Calculated properties

crystal, symmetry, case, theory, volume [Å³/atom], experiment
YLaCo2Si2, P4mm, at 6 GPa, DFT-PBEsol, 16.9, -
CaInNH2, P-6m2, -, rev-vdW-DF2, 19.8, -
SiSn, Cm, -, SevenNet-l3i5 (machine-learned potential), 27.2, -
W4S3Se5, Cm, -3% uniaxial strain along [010], PET-OMat-S+D3(BJ) (machine-learned potential), 18.7, -
caesium (Cs), Fm-3m, -, DFT-PBE, 88.7, "Cs (Im-3m): volume 111.66 Å³/atom (78 K, diffraction)"
V2WNb2C5, R-3m, -, DFT-PBE, 10.2, -
SnSiGe2, P3m1, P3m1 order with 33% unlike pairs, GFN1-xTB (tight binding), 25.5, -
InGaO3, R32, -, MACE-MPA-0 (machine-learned potential), 11.6, InGaO3 (P63/mmc): volume 11.42 Å³/atom (diffraction)
chalcopyrite AgInS2, I-42d, -, DFT (LDA), 23.4, volume 24.16 Å³/atom (diffraction)
InAlGe, P6_3/mmc, at 4 GPa, DFT-PBE, 20.1, -
MgZn5O6, P-3m1, -1% uniaxial strain along [11-20], DFT-PBE, 10.1, -
Si6CGe5, P3m1, -, DFT-PBEsol, 19.6, -